First-principles data

an estimate of Ce³⁺'s light (PBEsol ΔSCF and a learned potential's force constants, scaled to measurement) run on LaZn₂PN₄ (No. 121) finished: estimated energy of Ce³⁺'s 5d-4f emission = 2.83 eV
an estimate of Ce³⁺'s light (PBEsol ΔSCF and a learned potential's force constants, scaled to measurement) run on Gd(SeO3)Cl (Pnma) finished: estimated energy of Ce³⁺'s 5d-4f emission = 3.54 eV
an estimate of Ce³⁺'s light (r2SCAN+U ΔSCF and a learned potential's force constants, scaled to measurement) run on CaMgS₂ (No. 156) finished: estimated energy of Ce³⁺'s 5d-4f emission = 2.62 eV
an estimate of Ce³⁺'s light (r2SCAN+U ΔSCF and a learned potential's force constants, scaled to measurement) run on Gd₂SCl₄ (No. 15) finished: estimated energy of Ce³⁺'s 5d-4f emission = 3.22 eV
an estimate of Ce³⁺'s light (r2SCAN+U ΔSCF and a learned potential's force constants, scaled to measurement) run on La₉Al₅S₂₁ (No. 146) finished: estimated energy of Ce³⁺'s 5d-4f emission = 2.58 eV
an estimate of Ce³⁺'s light (r2SCAN+U ΔSCF and a learned potential's force constants, scaled to measurement) run on BaGdCl5 (C2/c) finished: estimated energy of Ce³⁺'s 5d-4f emission = 3.43 eV
an estimate of Ce³⁺'s light (r2SCAN+U ΔSCF and a learned potential's force constants, scaled to measurement) run on BaGa₂I₆ (No. 146) finished: estimated energy of Ce³⁺'s 5d-4f emission = 2.90 eV
an estimate of Ce³⁺'s light (r2SCAN+U ΔSCF and a learned potential's force constants, scaled to measurement) run on YAlO₃ perovskite finished: estimated energy of Ce³⁺'s 5d-4f emission = 3.96 eV